Simulation summary

formula; symmetry; system; functional; remark; calculated band gap [eV]; experimental value
(11-20) In3NP2 surface; No. 156; film 3.9 angstroms in thickness; r²SCAN; -; 1.92; -
(0001) β-tritin tetranitride surface; -; film 5.2 angstroms in thickness; HSE06; -; 0.82; bulk Sn3N4 (γ, spinel, Fd-3m): band gap 1.55 eV
(100) GaAl4As5 surface; No. 82; film 9.0 angstroms in thickness; HSE06; -; 1.07; -
Ge2Si; No. 139; free-standing 2D crystal, 4 monolayers; LDA (VWN); -; 0.00; -
HfNiSi; F-43m; (110) surface, 4.0 Å film; GGA-PBE; -; 0.20; -
WMoS2Te2; No. 8; free-standing 2D crystal, thickness 1 layer; HSE06; -; 1.74; -
(11-20) wurtzite gallium(III) antimonide surface; -; film 8.6 angstroms in thickness; HSE06@PBE; -; 1.38; GaSb (P63mc): band gap 0.84 eV (nanostructure, monochromated valence EELS onset)
(100) Ge5Si surface; No. 44; hydrogen-terminated film, 8.0 Å thick; LDA; -; 1.19; -
PbSnO2; P4mm; sheet, 3 layers; GGA-PBEsol; -; 0.16; -
(110) elemental tantalum surface; No. 229; film 11.6 angstroms in thickness; LDA (VWN); -; 0.00; bulk Ta (Im-3m): band gap 0 eV (a metal, no gap)
tetragonal bismuthyl bromide; No. 129; free-standing 2D crystal, 2 monolayers; HSE06@PBE; -; 3.15; bulk BiOBr (P4/nmm): optical gap 2.84 eV (Tauc plot)
Li2BiAsO6; R3; -; GGA-PBE; -; 1.58; -
ScIn3; -; (111) film, about 13 Å thick; GGA-PBEsol; -; 0.00; -
IrPt2NiSi4; No. 6; -; r²SCAN; -; 0.00; -
PbSnBr4; No. 12; free-standing 2D crystal, 2 monolayers; GGA-PBE; -; 2.22; -
zinc-blende HgSe; F-43m; (110) surface, 15.5 Å film; GGA-PBE; doubtful: the gap is so narrow that the bands may be crossed or inverted; 0.13; bulk HgSe (F-43m): band gap 0.0 eV (zero-gap material)
AlCl3; C2/m; sheet, 1 layer; HSE06@PBE; -; 7.11; -
(001) GeSiO4 surface; No. 4; film 14.3 angstroms in thickness; HSE06@PBE; -; 4.49; -
Sn3Ge3H2; -; sheet, with F for the outermost H; HSE06; doubtful: the step to a band edge, which was taken from another method's bands, may not hold here; 0.00; -
PtSe2; C2/m; -; PBE+D3(BJ); -; 0.00; PtSe2 (1T, P-3m1): band gap 0.62 eV (film, bilayer, scanning tunneling spectroscopy)
(100) beta-NaFeO2-type zinc germanium dinitride surface; -; film 5.5 angstroms in thickness; optB88-vdW; -; 1.46; bulk ZnGeN2 (Pna21): band gap 3.2 eV (powder, diffuse reflectance at room temperature)
Ca3In2As4; Pnnm; (001) surface, 8.7 Å film; GGA-PBEsol; -; 0.42; -
(11-20) 1H-CaAlSi surface; -; film 8.4 angstroms in thickness; r²SCAN; -; 0.00; bulk CaAlSi (P-6m2): band gap 0 eV (a metal, no gap)
(11-20) MgHgZnS3 surface; No. 156; film 4.0 angstroms in thickness; HSE06@PBE; -; 3.85; -
PtZnGa8; -; slab cut parallel to the (010) plane, roughly 12 angstroms thick, using the ordered phase's crystallographic axes, outermost gallium atoms replaced by germanium; PW91; -; 0.00; -
GeSSe; No. 156; free-standing 2D crystal, 2 monolayers; r2SCAN+D3(BJ); -; 0.18; -
(100) InGaP2 surface; No. 31; film 8.0 angstroms in thickness; HSE06@PBE; -; 1.97; InGaP2 (phase not stated): band gap 1.83 eV (p-type layer in tandem cell)
SnGeS3Se; No. 1; -; r2SCAN+D3(BJ); -; 2.27; -
(001) cubic titanium disulphide surface; No. 227; film 9.8 angstroms in thickness; HSE06; -; 0.94; bulk TiS2 (C6 (CdI2 type), P-3m1): optical gap 0.7 eV (298 K, near-stoichiometric, slightly Ti-rich)
α-PbO2-type GeO2; Pbcn; -; PBE+D3; -; 1.46; GeO2 (rutile, P42/mnm): band gap 4.6 eV
SnGeO4; No. 14; -; AM05; -; 1.02; -
AlBAs2; R3m; (11-20) surface, 5.5 Å film; HSE06; -; 1.06; -